Calculated properties

Formula & Symmetry & Method & Remark & Result & measured \\
\hline
EuNi5H3 & P6mm & r²SCAN & - & density 7.97 g/cm^3; crystal binding energy relative to isolated atoms 3.73 eV per atom; DOS at the Fermi level 0.73 per eV per atom & - \\
breithauptite (nickel antimonide) & - & PBE & - & formation enthalpy -0.26 eV per atom & formation enthalpy -66.2 kJ/mol (γ) \\
intermetallic TiCoGa$_8$ & No. 221 & a learned potential, which relaxed it where DFT didn't & - & relaxed volume (MLIP only) 18.44 Å3/atom; formation energy (MLIP relaxation, no DFT) -0.202 eV per atom; energy above the hull after geometry optimization with a machine-learning force field alone 75 meV atom⁻¹ & - \\
lead tantalum molybdenum oxide (Pb$_2$TaMoO$_6$) & No. 12 & r2SCAN+U & - & bulk elastic modulus 175 GPa & - \\
lithium vanadium oxide (Li$_3$V$_2$O$_5$) & No. 12 & r²SCAN & - & theoretical minimum direct band gap 0.49 eV & - \\
PbYO2Br & I4mm & r2SCAN+rVV10 & - & net magnetic moment μ 0.00 μB per atom & - \\
UBi2 & P4/nmm & r²SCAN & - & volume per atom 31.0 Å3/atom & volume 29.33 Å³/atom (diffraction) \\
silica (SiO$_2$) & No. 227 & r²SCAN & - & density 1.97 g/cm^3; energy relative to the most stable decomposition products 25 meV atom⁻¹; crystal binding energy relative to isolated atoms 6.45 eV per atom & density 2.24 g/cm³ (β-cristobalite, high-temperature form); SiO2 (phase not stated): cohesive energy 433 kcal/mol \\
rhombohedral samarium aluminate & - & PBE & 4f levels left out & theoretical minimum direct band gap 4.74 eV & - \\
calcium nickel oxide (CaNiO$_3$) & No. 62 & r2SCAN+U & - & largest atomic magnetic moment 0.81 Bohr magnetons; magnetisation μ$_{0M}$ 0.00 T; absolute spin polarisation at the Fermi level 100 %; E(lowest non-FM order) − E(FM) 38 meV per magnetic atom & - \\
intermetallic Li$_3$Ni$_2$Ga$_3$ & No. 224 & r²SCAN & - & net magnetic moment μ 0.00 μB per atom & - \\
Al$_3$PSe$_3$ & No. 20 & DD-RSH-CAM with spin-orbit coupling & - & theoretical DD-RSH-CAM direct–fundamental gap difference E$_g$,dir − E$_g$ 0.00 eV & - \\
antimony telluride (Sb$_2$Te$_3$) & No. 12 & r2SCAN+D4 & - & volume per atom 33.8 Å3/atom & Sb2Te3 (R-3m): volume 31.24 Å³/atom (diffraction) \\
GaCrS3 & Fddd & PBE & - & density 3.82 g/cm^3; energy relative to the most stable decomposition products 54 meV atom⁻¹; crystal binding energy relative to isolated atoms 3.84 eV per atom & - \\
sodium silver selenide (NaAgSe) & No. 129 & HSE06 & - & theoretical minimum direct band gap 0.94 eV & - \\
KWPN$_4$ & No. 82 & PBE & - & theoretical minimum direct band gap 2.64 eV & - \\
lead hafnium chloride (PbHfCl$_6$) & No. 38 & r2SCAN+rVV10 & - & net magnetic moment μ 0.00 μB per atom & - \\
Cs$_5$CoCl$_4$F$_4$ & No. 65 & r²SCAN & - & volume per atom 29.5 Å3/atom & - \\
strontium manganese gallium oxide (Sr$_2$MnGaO$_5$) & No. 129 & r2SCAN+U & - & density 5.47 g/cm^3; energy relative to the most stable decomposition products 78 meV atom⁻¹ & - \\
KZn4As3 & R3m & r2SCAN+rVV10 & - & shear modulus μ 26.6 GPa; tensile modulus 67.6 GPa & - \\
copper chromium selenide (Cu$_2$CrSe$_4$) & No. 111 & r2SCAN+rVV10 & - & formation enthalpy -0.29 eV per atom & - \\
iron gallium nitride (FeGa$_4$N$_5$) & No. 119 & r2SCAN+rVV10 & - & volume per atom 11.3 Å3/atom & - \\
Mn4PbSb3 & P-6m2 & r²SCAN & - & magnetic anisotropy field μ₀H_K calculated self-consistently with r²SCAN 5.5 T; dimensionless magnetic hardness calculated self-consistently with r²SCAN 1.68; theoretical limit of the maximum energy product (self-consistent r2SCAN) 190 kJ/m³; magnetization μ_0M (r2SCAN) 0.98 T & - \\
neodymium tetraboride (NdB$_4$) & No. 127 & PBE & - & formation enthalpy -0.56 eV per atom & formation enthalpy -266 kJ/mol (give or take 0.016, at 298 K) \\
orthorhombic IrBi2 & Pnnm & r²SCAN & - & volume per atom 25.4 Å3/atom & - \\
iron fluoride (Fe$_4$F$_{13}$) & No. 12 & r2SCAN+U & - & density 3.58 g/cm^3; energy relative to the most stable decomposition products 61 meV atom⁻¹ & - \\
La$_2$Ce$_5$O$_{10}$Te$_2$ & No. 139 & PBE & - & net magnetic moment μ 0.11 μB per atom & - \\
Li4BeO2(O2) & Cmcm & HSE06 & - & formation enthalpy -1.74 eV per atom & - \\
Th$_2$CCl$_2$ & No. 164 & r2SCAN+rVV10 & - & net magnetic moment μ 0.00 μB per atom & - \\
ThSiO4 & I41/a & HSE06 & - & theoretical minimum direct band gap 6.84 eV & - \\
intermetallic YNi$_4$Au & No. 216 & r²SCAN & - & net magnetic moment μ 0.23 μB per atom & - \\
intermetallic NbIr & No. 51 & r²SCAN & - & density 14.93 g/cm^3; energy relative to the most stable decomposition products 8 meV atom⁻¹; crystal binding energy relative to isolated atoms 7.36 eV per atom; DOS at the Fermi level 0.76 per eV per atom & NbIr (L1_0, P4/mmm): density 15.2 g/cm³ \\